Simulation summary

At the PET-OMAD-S (machine-learned potential) level, Ag7 Cu3 (space group P4mm, #99) shows a shear modulus (Hill average) of 37.45 GPa, a Young's modulus (Hill average) of 102.1 GPa, an elastic constant C11 of 172.3 GPa, an elastic constant C12 of 82.91 GPa, an elastic constant C13 of 116.5 GPa and an elastic constant C33 of 140.6 GPa. At the DFT (PBEsol) level, Cd1 Hg2 Se3 Te1 Zn1 (space group Cm, #8) shows a shear modulus (Hill average) of 16.20 GPa, a Young's modulus (Hill average) of 43.93 GPa, a highest zone-centre vibration of the computed cell of 195.1 cm⁻¹, an energy of mixing from CdHg3Se3Te and CdZn3Se3Te in the R3m structure of 4.307 meV/atom, a Poisson's ratio (Hill average) of 0.356 and a longitudinal speed of sound in a polycrystal of 3.243 km/s. At the PET-OMAD-S (machine-learned potential) level, Ag2 Hg1 Pd4 Ta2 (space group Cm, #8) shows a shear modulus (Hill average) of 61.95 GPa, a Young's modulus (Hill average) of 166.9 GPa, a highest zone-centre vibration of the computed cell of 196.6 cm⁻¹, an energy of mixing from Ta2Pd4Hg3 and Ta2Pd4Ag3 in the C2/m structure of -10.14 meV/atom, a Poisson's ratio (Hill average) of 0.347 and a longitudinal speed of sound in a polycrystal of 4.352 km/s. At the PET-OMAD-S (machine-learned potential) level, Al2 Ta3 (space group P4/mbm, #127) shows a shear modulus (Hill average) of 99.91 GPa, a Young's modulus (Hill average) of 250.5 GPa, an elastic constant C11 of 292.1 GPa, an elastic constant C12 of 118.1 GPa, an elastic constant C13 of 117.3 GPa and an elastic constant C33 of 242.0 GPa. According to DFT (PBEsol), wurtzite mercury telluride has a shear modulus (Hill average) of 13.64 GPa, a Young's modulus (Hill average) of 36.87 GPa, an elastic constant C11 of 60.77 GPa, an elastic constant C12 of 35.53 GPa, an elastic constant C13 of 27.07 GPa and an elastic constant C33 of 72.58 GPa. As measured, HgTe (F-43m) has a shear modulus of 14.6 GPa (290 K, Hill average from single-crystal stiffnesses) and a Young's modulus of 39.4 GPa (290 K, Hill average from single-crystal stiffnesses). At the DFT (PBEsol) level, zinc-blende scandium nitride (space group F-43m, #216) shows a shear modulus (Hill average) of 44.30 GPa, a Young's modulus (Hill average) of 120.9 GPa, an elastic constant C11 of 178.7 GPa, an elastic constant C12 of 134.5 GPa, an elastic constant C44 of 70.32 GPa and a Poisson's ratio (Hill average) of 0.365. According to DFT (PBEsol), Ni1 O4 Zn3 (space group Cmmm, #65) (remark: not the ground state) has a shear modulus (Hill average) of 69.21 GPa, a Young's modulus (Hill average) of 185.6 GPa, a highest zone-centre vibration of the computed cell of 509.6 cm⁻¹, a largest spin moment on one atom of 1.544 μB, a Poisson's ratio (Hill average) of 0.341 and a longitudinal speed of sound in a polycrystal of 6.412 km/s. At the MACE-MPA-0 (machine-learned potential) level, Nb2 Ta3 W5 (space group P2/m, #10) shows a shear modulus (Hill average) of 92.94 GPa, a Young's modulus (Hill average) of 251.9 GPa, a Poisson's ratio (Hill average) of 0.355, a longitudinal speed of sound in a polycrystal of 5.072 km/s, a transverse speed of sound in a polycrystal of 2.403 km/s and an elastic Debye temperature of 313.0 K. At the PET-MAD-S 1.6 (machine-learned potential) level, Be3 S3 Te1 Zn1 (space group R3m, #160) shows a shear modulus (Hill average) of 48.78 GPa, a Young's modulus (Hill average) of 121.0 GPa, a highest zone-centre vibration of the computed cell of 596.1 cm⁻¹, an energy of mixing from Be3ZnTe4 and Be3ZnS4 in the P-43m structure of 77.95 meV/atom, a Poisson's ratio (Hill average) of 0.240 and a longitudinal speed of sound in a polycrystal of 6.173 km/s. At the PET-OMat-S (machine-learned potential) level, Be1 Hg4 Mg1 S6 (space group Cm, #8) shows a shear modulus (Hill average) of 19.90 GPa, a Young's modulus (Hill average) of 53.34 GPa, a highest zone-centre vibration of the computed cell of 474.0 cm⁻¹, an energy of mixing from MgHg2S3 and BeHg2S3 in the Cmc21 structure of 7.431 meV/atom, a Poisson's ratio (Hill average) of 0.340 and a longitudinal speed of sound in a polycrystal of 3.693 km/s. At the PET-MAD-S 1.6 (machine-learned potential) level, ScCu3Ag2 (space group R3m) shows a shear modulus (Hill average) of 41.52 GPa, a Young's modulus (Hill average) of 108.3 GPa, a highest zone-centre vibration of the computed cell of 297.7 cm⁻¹, a Poisson's ratio (Hill average) of 0.304, a longitudinal speed of sound in a polycrystal of 4.221 km/s and a transverse speed of sound in a polycrystal of 2.238 km/s. At the DFT (PBEsol) level, Cr1 F6 La1 (space group Fm-3m, #225) shows a shear modulus (Hill average) of 30.78 GPa, a Young's modulus (Hill average) of 82.29 GPa, an elastic constant C11 of 212.8 GPa, an elastic constant C12 of 19.73 GPa, an elastic constant C44 of 10.65 GPa and a largest spin moment on one atom of 2.490 μB. At the rVV10 level, S5 Te3 W4 (space group Cm, #8) shows a shear modulus (Hill average) of 31.92 GPa, a Young's modulus (Hill average) of 78.77 GPa, an energy of mixing from WS2 and WTe2 in the P63/mmc structure of 24.89 meV/atom and a Poisson's ratio (Hill average) of 0.234. According to DFT (r2SCAN), ScGa2CrO6 (space group R3) has a shear modulus (Hill average) of 92.81 GPa, a Young's modulus (Hill average) of 243.0 GPa, an elastic constant C11 of 363.3 GPa, an elastic constant C12 of 175.8 GPa, an elastic constant C13 of 134.0 GPa and an elastic constant C33 of 310.4 GPa. According to DFT (r2SCAN), triiron silicide (space group Fm-3m, #225) (remark: doubtful) has a shear modulus (Hill average) of 53.38 GPa, a Young's modulus (Hill average) of 145.7 GPa, an elastic constant C11 of 318.1 GPa, an elastic constant C12 of 50.62 GPa, an elastic constant C13 of 173.6 GPa and an elastic constant C33 of 191.2 GPa. In the lab, it shows a shear modulus of 88 GPa (experimental value quoted from Rausch and Kayser), a Young's modulus of 203.07 GPa, a C11 of 232 GPa (single crystal, 293 K, ultrasonic) and a C12 of 156 GPa (single crystal, 293 K, ultrasonic). According to MACE-MPA-0 (machine-learned potential), K1 O6 Pb2 Ru1 (space group P2$_1$/c, #14) (remark: doubtful) has a shear modulus (Hill average) of 25.20 GPa, a Young's modulus (Hill average) of 65.00 GPa, a Poisson's ratio (Hill average) of 0.289, a longitudinal speed of sound in a polycrystal of 3.501 km/s, a transverse speed of sound in a polycrystal of 1.906 km/s and an elastic Debye temperature of 253.5 K.